Simulation summary

With PBEsol, we obtain for Cr2O3 (R-3c) (+0.5% biaxial strain in the (11-20) plane) an a-axis length of 4.859 angstrom, a unit-cell edge length c of 13.81 angstrom, a ρ of 5.393 g/cc, a mean NN distance of 1.941 angstrom, a minimum first-shell coordination distance d_min of O of 1.941 angstrom and a maximum first-shell bond length around oxygen of 2.004 angstrom. In the lab, unstrained Cr2O3 (corundum, R-3c) shows a = 4.96, c = 13.59 Å and a density of 5.21 g/cm³.

Calculations on a sheet of MoReSe4 (+2.25% uniaxial strain along a shortest lattice vector, other dimensions held) with PET-MAD-S 1.6 (machine-learned potential) yield an energy relative to the unstrained structure of 2.740 meV/atom and an in-plane uniaxial stress (+ tensile, − compressive) of 1.178 N/m.

Calculations on PbSnAs2 (R3m) with PBE yield a theoretical Eg^dir of 0.300 eV.

Calculations on IrCu5 (#166) (at p = 1.5 GPa) with WC yield a near-Fermi-level density of states (DOS, window half-width ≈ 0.2 eV) of 0.625 states/eV per atom.

Calculations on ordered Si0.5Ge0.25Sn0.25 (#156) ((10-10) biaxial strain, ε = -1.2%) with GFN1-xTB (tight binding) yield an energy relative to the unstrained structure of 2.601 meV/atom and a mean in-plane normal stress in the tension-positive convention of -1.377 GPa.

With PBE, we obtain for Mg14HfSn (#38) a cell volume per atom of 22.6 Å³ per atom.

Calculations on HfO2 (hafnium dioxide) (#137) ((110) biaxial strain, ε = +3%) with GW (G0W0 from LDA) yield a theoretical energy gap of 6.40 eV. Experiment gives unstrained HfO2 (phase not stated) a band gap of 5.8 eV.

Calculations on MnFeCo3Ni3 (P-4m2) with PBEsol yield a net magnetization of 1.39 μB/atom.

Calculations on TiNb2N3 (#12) (C2/m configuration) with PBE yield a heat of formation of -1.23 eV per atom.

Calculations on YNbO4 (yttrium orthoniobate) (#115) with PW91 (remark: doubtful: it includes the strain energy of another functional's geometry) yield a heat of formation of -3.02 eV per atom.

With PBE, we obtain for InScNP (P3m1) a cell volume per atom of 19.8 Å³ per atom.

With PET-MAD-S 1.6 (machine-learned potential), we obtain for YGa3N4 (#65) a cell volume per atom of 10.7 Å³ per atom.

With PBEsol, we obtain for cadmium gallium oxide spinel a cell volume per atom of 11.5 Å³ per atom.

Calculations on PrCo10Ga3 (#42) with PBE yield a heat of formation of -0.17 eV per atom.

With PBEsol, we obtain for SnGe6Si (P3m1) (+1.5% uniaxial strain along [0001]) a cell volume per atom of 24.0 Å³ per atom.

With MACE-MPA-0 (machine-learned potential), we obtain for Ca2OsGaO6 (#225) (remark: not the ground state) a B0 of 164 GPa.

With MACE-MPA-0 (machine-learned potential), we obtain for HfCoSiGe (#6) a lowest zone-center optical phonon frequency (negative if imaginary) of 69.12 cm⁻¹.

Calculations on CoNi3Si8 (R-3m) (+1% uniaxial strain along [100]) with CHGNet 0.3.0 (machine-learned potential) yield a cell volume per atom of 13.1 Å³ per atom.

Calculations on BaSrMo2O6 (P4/mmm) (-3.6% biaxial strain in the (001) plane) with AM05 yield a near-Fermi-level density of states (DOS, window half-width ≈ 0.2 eV) of 0.337 states/eV per atom.

Calculations on MnBi2Te4 (#166) ((0001) biaxial strain, ε = +3%) with LDA yield a maximum site-projected spin moment of 4.655 Bohr magnetons. Measurements on unstrained MnBi2Te4 (R-3m) find an ordered moment of 4.04 μB (for Mn, 10 K, neutron powder diffraction).

With SCAN, we obtain for ordered Sn0.5Si0.5O2 (#51) (remark: doubtful) a direction-averaged hole mass mh (harmonic mean) of 1.623 m0.

With PBE+D3(BJ), we obtain for Mg2ZnCl6 (#12) ((001) biaxial strain, ε = +1%) an ε(0) of 6.6.

Calculations on Mg2Zn4Se3Te3 (#156) with RPBE+D3 yield an effective mass of electrons of 0.15 m0.

With PBE, we obtain for Na2Ti2Sb2O (#139) ((110) biaxial strain, ε = +2.4%) a net magnetization of 0.06 μB/atom.